Relaxed structures from a DFT study of interstitial Zn in Bi2Se3 (R-3m)

They can include metastable forms and reference structures, such as a clean host or a free molecule. Learned potentials proposed many of the starting structures, and made any amorphous part.

A periodic cell (Bi20Se30Zn, charge +2), relaxed in DD-RSH-CAM:
51
Lattice="-10.3616 3.5894 0 -4.1447 -4.7858 -9.76 -6.217 -5.9823 9.76" pbc="T T T"
Bi -12.412 -2.506 -7.938
Bi -8.3 -2.387 -7.834
Se -12.443 0.069 -6.359
Se -14.462 -3.561 -6.308
Se -10.354 -3.583 -6.301
Se -6.196 -3.536 -6.316
Se -16.608 -4.78 -3.527
Se -12.456 -4.758 -3.516
Se -8.29 -4.78 -3.531
Se -14.533 -1.18 -3.487
Se -10.337 -1.18 -3.493
Se -6.226 -1.21 -3.476
Bi -18.669 -5.955 -1.951
Bi -6.267 -5.974 -2.004
Bi -14.536 -5.944 -2.008
Bi -10.385 -5.946 -1.966
Bi -12.44 -2.358 -1.996
Bi -8.303 -2.42 -1.985
Bi -10.188 1.148 -1.861
Bi -4.283 -2.439 -1.835
Se -8.307 -7.157 -0.067
Se -16.581 -7.18 -0.04
Se -12.451 -7.098 -0.016
Se -14.463 -3.56 0.013
Se -6.224 -3.601 -0.005
Se -10.386 -3.545 -0.021
Se -8.234 0.005 0.039
Se -4.144 0.015 0.004
Se -12.47 -0.011 0.053
Bi -10.412 -8.386 1.789
Bi -16.564 -4.806 1.779
Bi -12.552 -4.678 1.826
Bi -8.319 -4.716 1.815
Bi -14.377 -1.088 1.844
Bi -2.033 -1.157 1.939
Bi -10.329 -1.201 1.964
Bi -6.147 -1.21 1.977
Se -10.314 -5.986 3.426
Se -6.29 -5.998 3.403
Se -14.537 -5.923 3.406
Se -12.439 -2.354 3.453
Se -8.266 -2.397 3.469
Se -4.082 -2.366 3.492
Zn -8.292 -7.159 4.269
Se -14.508 -3.623 6.285
Se -10.346 -3.572 6.26
Se -6.244 -3.564 6.283
Se -8.271 -7.175 6.655
Bi -12.374 -4.778 7.808
Bi -8.296 -4.615 7.923
Se -16.566 -2.393 9.754

A periodic cell (Bi20Se30Zn), relaxed in DD-RSH-CAM with forces of up to 0.13 eV/Å left:
51
Lattice="-10.3616 3.5894 0 -4.1447 -4.7858 -9.76 -6.217 -5.9823 9.76" pbc="T T T"
Bi -12.429 -2.403 -7.756
Bi -8.286 -2.383 -7.717
Se -14.489 -3.581 -6.228
Se -10.366 -3.564 -6.213
Se -6.201 -3.587 -6.2
Se -12.425 -0.036 -6.242
Se -2.099 -1.633 -3.554
Se -16.543 -4.754 -3.355
Se -12.425 -4.816 -3.375
Se -8.281 -4.756 -3.368
Se -14.529 -1.231 -3.364
Se -10.354 -1.235 -3.367
Se -6.212 -1.201 -3.377
Bi -10.323 -5.977 -1.851
Bi -14.526 -5.991 -1.842
Bi -6.225 -5.971 -1.828
Bi -18.637 -5.947 -1.84
Bi -12.435 -2.408 -1.841
Bi -8.282 -2.382 -1.827
Bi -4.145 -2.414 -1.841
Bi -10.394 1.171 -1.845
Se -10.375 -10.73 0.032
Se -4.108 0.034 0.042
Se -16.551 -7.182 0.087
Se -12.417 -7.22 0.063
Se -8.291 -7.184 0.104
Se -14.513 -3.583 0.099
Se -10.37 -3.583 0.086
Se -6.236 -3.572 0.104
Se -12.454 -0.009 0.099
Se -8.289 -0.008 0.09
Bi -10.346 -8.383 2.029
Bi -16.571 -4.809 1.987
Bi -12.438 -4.778 2.026
Bi -8.275 -4.779 1.962
Bi -14.506 -1.199 1.968
Bi -10.36 -1.196 1.965
Bi -6.198 -1.183 2.013
Bi -2.061 -1.211 2.017
Se -10.359 -5.966 3.528
Se -6.229 -5.992 3.512
Se -12.465 -2.374 3.498
Se -8.272 -2.364 3.512
Se -4.108 -2.344 3.518
Se -14.501 -5.967 3.555
Bi -8.282 -4.784 6.191
Se -10.752 -3.375 6.184
Se -5.811 -3.373 6.189
Se -14.568 -3.598 6.398
Bi -12.454 -4.755 7.907
Zn -8.286 -4.777 8.895

A periodic cell (Bi20Se30Zn, charge +1, net moment 1 μB), relaxed in DD-RSH-CAM:
51
Lattice="-10.3616 3.5894 0 -4.1447 -4.7858 -9.76 -6.217 -5.9823 9.76" pbc="T T T"
Bi -12.41 -2.5 -7.947
Bi -8.297 -2.387 -7.847
Se -12.44 0.075 -6.375
Se -14.451 -3.559 -6.324
Se -10.351 -3.58 -6.32
Se -6.195 -3.536 -6.333
Se -16.601 -4.784 -3.509
Se -12.447 -4.751 -3.499
Se -8.282 -4.778 -3.511
Se -14.522 -1.171 -3.472
Se -10.34 -1.178 -3.482
Se -6.225 -1.21 -3.462
Bi -6.261 -5.971 -2.001
Bi -14.537 -5.942 -2.003
Bi -10.382 -5.941 -1.963
Bi -12.437 -2.352 -1.986
Bi -8.302 -2.409 -1.974
Bi -18.668 -5.96 -1.95
Bi -4.279 -2.435 -1.817
Bi -10.206 1.139 -1.844
Se -8.3 -7.157 -0.069
Se -16.574 -7.176 -0.045
Se -12.444 -7.095 -0.018
Se -14.465 -3.559 0.005
Se -10.387 -3.551 -0.019
Se -6.237 -3.609 -0.006
Se -8.233 -0.004 0.038
Se -4.137 0.013 0.007
Se -12.466 -0.008 0.057
Bi -10.416 -8.385 1.774
Bi -16.562 -4.805 1.769
Bi -12.553 -4.677 1.819
Bi -8.324 -4.716 1.807
Bi -14.391 -1.093 1.846
Bi -2.028 -1.16 1.928
Bi -10.329 -1.197 1.958
Bi -6.151 -1.21 1.971
Se -10.325 -5.99 3.409
Se -6.299 -6 3.397
Se -14.537 -5.927 3.389
Se -12.448 -2.353 3.436
Se -8.267 -2.393 3.452
Se -4.079 -2.37 3.472
Zn -8.304 -7.158 4.268
Se -14.51 -3.631 6.315
Se -10.346 -3.573 6.283
Se -6.239 -3.567 6.301
Se -8.281 -7.18 6.659
Bi -12.383 -4.783 7.818
Bi -8.297 -4.621 7.929
Se -16.559 -2.393 9.75

A periodic cell (Bi20Se30Zn, charge +1, net moment 1 μB), relaxed in DD-RSH-CAM:
51
Lattice="-10.3616 3.5894 0 -4.1447 -4.7858 -9.76 -6.217 -5.9823 9.76" pbc="T T T"
Bi -12.504 -2.394 -7.806
Bi -8.542 -2.24 -7.699
Se -6.211 -3.582 -6.567
Se -14.464 -3.677 -6.222
Se -10.444 -3.568 -6.226
Se -12.34 0.003 -6.231
Se -16.567 -4.762 -3.425
Se -12.427 -4.82 -3.427
Se -8.255 -4.763 -3.434
Se -14.504 -1.213 -3.447
Se -10.362 -1.229 -3.424
Se -6.23 -1.203 -3.415
Bi -14.537 -5.986 -1.914
Bi -10.333 -5.966 -1.935
Bi -6.19 -5.951 -1.92
Bi -18.667 -5.942 -1.93
Bi -12.428 -2.414 -1.913
Bi -8.285 -2.388 -1.886
Bi -4.147 -2.407 -1.917
Bi -10.383 1.179 -1.909
Se -16.625 -7.158 0.023
Se -12.41 -7.153 -0.008
Se -8.254 -7.154 0.024
Se -14.486 -3.617 0.027
Se -10.381 -3.617 0.017
Se -6.199 -3.556 0.031
Se -12.441 -0.041 0.016
Se -8.286 0.017 0.036
Se -4.16 -0.005 -0.003
Zn -12.439 -9.558 0.555
Bi -16.544 -4.739 1.923
Bi -8.233 -4.732 1.911
Bi -14.503 -1.251 1.924
Bi -10.338 -1.266 1.922
Bi -12.409 -4.804 1.964
Bi -6.192 -1.182 1.955
Bi -10.101 -8.229 2.058
Bi -2.074 -1.493 2.057
Se -6.216 -5.959 3.466
Se -14.531 -5.894 3.549
Se -10.289 -5.887 3.533
Se -4.174 -2.457 3.531
Se -12.435 -2.4 3.453
Se -8.27 -2.382 3.463
Se -8.314 -7.312 6.198
Se -10.508 -3.536 6.189
Se -6.107 -3.523 6.17
Se -14.546 -3.591 6.345
Bi -8.307 -4.773 7.301
Bi -12.469 -4.772 7.855
Se -16.566 -2.392 9.748
